Simulation summary

compound, space group, observed, theory, remark, volume [Å³ per atom]
intermetallic V4Mn3Mo, #229, -, PET-OMat-S (machine-learned potential), -, 12.6
MgCaSbI, #166, -, r2SCAN+D3(BJ), -, 33.0
stannite copper zinc tin sulfide, -, "Cu2ZnSnS4 (I-4): volume 20.02 Å³/atom (293 K, diffraction)", DFT (LDA), -, 18.8
BaCaCdAs2, Cmc21, -, PET-OMat-S (machine-learned potential), -, 29.0
Zr2N2ClI, #25, -, r2SCAN+D3(BJ), -, 22.0
SnSeTe, C2, -, PBEsol+D3, -, 30.0
CsKNaP, P-3m1, -, DFT (r2SCAN), -, 35.0
chalcopyrite cadmium silicon diarsenide, -, -, DFT (r2SCAN), -, 24.0
In2Mg4AsPN8, #6, -, DFT (r2SCAN), -, 12.3
intermetallic RhSn4, #125, -, DFT (PBEsol), -, 22.7
HfSnS2Te2, P2/m, -, r2SCAN+D3(BJ), -, 27.5
SrS2O6, R3, -, SevenNet-0+D3(BJ) (machine-learned potential), -, 17.6
SrSiS3, #221, -, SevenNet-l3i5 (machine-learned potential), -, 20.8
intermetallic HfPdZn4, #123, -, PET-OMAD-S (machine-learned potential), -, 14.9
BaSr3Se3Te, Immm, -, DFT (r2SCAN), -, 34.3
magnesium nickel sulfide (Mg2NiS4), #65, -, DFT (LDA), -, 18.0
cesium mercury thallium telluride (CsHg2TlTe4), #23, -, DFT (r2SCAN), -, 42.3
titanium(II) telluride, #129, TiTe (P63/mmc): volume 20.34 Å³/atom (diffraction), rVV10, -, 23.5
hexagonal cobalt monosulfide, -, volume 12.66 Å³/atom (diffraction), PET-OMAD-S (machine-learned potential), -, 11.9
francium potassium hydride (FrK2H3), #164, -, MS1, -, 26.9
barium lead scandium oxide (BaPb2Sc4O9), #166, -, hybrid DFT (HSE06), -, 14.1
Cd8O2SeS5, #6, -, BEEF-vdW, -, 24.4
Ti4Sb4Te3Se, #5, -, DFT (r2SCAN), -, 22.9
Al4CdSbAs2PSe, #6, -, hybrid DFT (HSE06), -, 24.5
SbSeCl, #166, -, r2SCAN+D3(BJ), -, 28.2
GaIn4P4As, #44, -, MACE-MPA-0 (machine-learned potential), -, 26.0
ordered MnSi0.25Ge0.75, #146, -, DFT (r2SCAN), doubtful, 13.1
chalcopyrite MgSiP2, I-42d, volume 20.65 Å³/atom (diffraction), DFT (PBEsol), -, 20.7
intermetallic Cr3Pd, #223, -, SevenNet-0 (machine-learned potential), -, 12.8
Mg2GeSiN4, #31, -, hybrid DFT (HSE06), -, 11.1
zinc molybdenum fluoride (ZnMoF6), #12, -, rVV10, -, 13.3
intermetallic TaAu4, #139, -, r2SCAN+D3(BJ), -, 17.2